Calculated properties

r2SCAN+D3(BJ) predicts that Cl [Cmce] (at 1.5 GPa) has an atomic volume of 24 Å^3/atom. In the lab, Cl (Cmce) at ambient pressure shows a volume of 29.05 Å³/atom (diffraction).